Computed values

Crystal, Space group, System, Functional, Remark, Result, experiment
rhombohedral perovskite LaAlO3, -, (0001) in-plane biaxial strain of +3%, DFT (LDA), -, minimum optical phonon frequency ω_min at the Γ point (imaginary modes negative) 83.68 1/cm, -
Li2TaPO6, "P4/m, #83", under an applied pressure of 2 GPa, HSE06@PBE, -, calculated Eg (direct) 4.686 eV, -
AuGaSe2, P3m1, -, SevenNet-l3i5 (machine-learned potential), -, bulk modulus B0 46 GPa, -
NaS2, "P63/mmc, #194", -, PBE+D3(BJ), -, mean density of states in a window of roughly ±0.2 eV centred on EF 0.801 states/eV per atom; ΔE relative to I-42d 814.0 meV/atom, -
tetragonal CsReO4, "I41/amd, #141", -, DFT-PBEsol, -, average volume per atom 21.3 A^3/atom, -
Ag3CuPd2Sn2, "Pm, #6", -, PET-OMat-S (machine-learned potential), without LO-TO splitting, highest optical phonon frequency at Γ 171 1/cm, -
Nb4CN3, Pmm2, at 9 GPa, DFT-PBE, -, mean density of states in a window of roughly ±0.2 eV centred on EF 0.376 states/eV per atom, -
InGa2AsBi2, Cm, -, PET-OMAD-S (machine-learned potential), -, Hill-averaged shear modulus GH 18.79 GPa; isotropic Young's modulus in the Voigt–Reuss–Hill (VRH) scheme 49.22 GPa; Poisson's ratio from the Hill-averaged bulk and shear moduli 0.310; polycrystalline longitudinal elastic wave velocity vl 3.157 km/s; S-wave velocity of the polycrystalline material 1.658 km/s; θD^el 177.2 K, -
MgCd2ZnSe4, "Amm2, #38", -, DFT-PBEsol, -, minimum optical phonon frequency ω_min at the Γ point (imaginary modes negative) 36.91 1/cm, -
LiCa2Mg, "Fm-3m, #225", (001) in-plane biaxial strain of -0.5%, PET-OMAD-S (machine-learned potential), -, average volume per atom 30.2 A^3/atom, -
Li2TaNbO6, "R-3, #148", -2% [1-100] uniaxial strain, SevenNet-0 (machine-learned potential), -, energy relative to the unstrained structure 2.541 meV/atom; uniaxial stress σ (positive in tension) -3.726 GPa, -
orthorhombic ZnSiN2, "Pna21, #33", -, PET-OMAD-S (machine-learned potential), -, average volume per atom 10.3 A^3/atom, -
InGa, "C2/m, #12", -, rSCAN, doubtful: it includes the strain energy of another functional's geometry, E_f 0.10 eV per atom, -
Cs2PdBr4, "P4/mmm, #123", -, PET-OMat-S (machine-learned potential), -, average volume per atom 45.0 A^3/atom, -
gamma-Si3N4, -, -, PBE+D4, -, CBM effective mass 0.39 mₑ, "Si3N4 (amorphous): electron mass 0.5 m_e (film, approximate value)"
rock salt AgF, -, -, DFT-PBE, -, unit-cell parameter a 5.011 angstrom; mass density 6.698 g/cm³; nearest-neighbor distance averaged over all atoms 2.505 angstrom, "a = 4.93 Å (NaCl type), density 7.076 g/cm³ (rock salt (B1))"
Pt2Pd3Ge2Sn3, "P3m1, #156", under an applied pressure of 4 GPa, DFT-PBEsol, -, average volume per atom 19.0 A^3/atom, -
GeF2, "Pnma, #62", +3% [010] uniaxial strain, GLLB-SC, doubtful, hole effective mass (harmonic mean over directions) 3.419 mₑ, -
2H-NbS2, -, -, rev-vdW-DF2, -, mean density of states in a window of roughly ±0.2 eV centred on EF 0.890 states/eV per atom, -
half-Heusler LuNiBi, F-43m, -, DFT-PBEsol, -, unit-cell parameter a 6.304 angstrom; mass density 11.73 g/cm³; nearest-neighbor distance averaged over all atoms 2.730 angstrom; shortest Lu–neighbor distance in the first coordination shell 2.730 angstrom; longest center-to-vertex distance in the Lu coordination polyhedron 2.730 angstrom, "a = 6.335 Å (polycrystal, powder X-ray diffraction)"
L1₀-ordered AgAu, -, +2% [100] uniaxial strain, EAM (force field), -, average volume per atom 16.8 A^3/atom, -
BaS, "P63/mmc, #194", wurtzite starting geometry, GW (G0W0 from LDA), -, calculated Eg (direct) 3.993 eV, "BaS (NaCl type, Fm-3m): smallest direct gap 3.94 eV (single crystal, 2 K, direct gap at X point)"
Ga2Al2SnO8, "C2/m, #12", +3% [001] uniaxial strain, revPBE, -, average volume per atom 11.8 A^3/atom, -
2H-SiC, "P63mc, #186", (0001) in-plane biaxial strain of +0.75%, Vashishta (force field), without LO-TO splitting, highest optical phonon frequency at Γ 1001 1/cm, "unstrained SiC (3-layer polytype, F-43m): highest zone-centre phonon 795 cm⁻¹ (Raman)"
L12 Ni3Al, -, -, LAK, -, calculated band gap Eg 0.00 eV, "band gap 0 eV (Cu3Au type, a metal, no gap)"
full-Heusler NbFe2Al, "Fm-3m, #225", (001) in-plane biaxial strain of +1.5%, PET-OMat-S (machine-learned potential), without LO-TO splitting, highest optical phonon frequency at Γ 333 1/cm, -
Cd3SSe2, "P-3m1, #164", -, DFT-PBE, doubtful, mean density of states in a window of roughly ±0.2 eV centred on EF 0.128 states/eV per atom, -
Ag3AuI4, "P3m1, #156", (0001) in-plane biaxial strain of -1%, PBE+D3(BJ), -, "energy relative to the unstrained structure 1.124 meV/atom; average in-plane normal stress (+ tensile, − compressive) -0.583 GPa", -
Ca2TiNbO6, P4/mmm, on the lattice of Pb2TiNbO6, DFT (LDA), -, mean density of states in a window of roughly ±0.2 eV centred on EF 0.210 states/eV per atom, -
PbSi2Ge3, "C2221, #20", -, DFT (LDA), doubtful: it includes the strain energy of another functional's geometry, E_f 0.16 eV per atom, -
Ba2PbNbO6, P4/mmm, -, DFT (r2SCAN), -, average volume per atom 15.7 A^3/atom, -
MoV3O8, "C2/m, #12", -, BLYP, -, mean density of states in a window of roughly ±0.4 eV centred on EF 0.591 states/eV per atom; spin polarisation near the Fermi level 59.48 %; maximum local spin moment 1.344 Bohr magnetons, -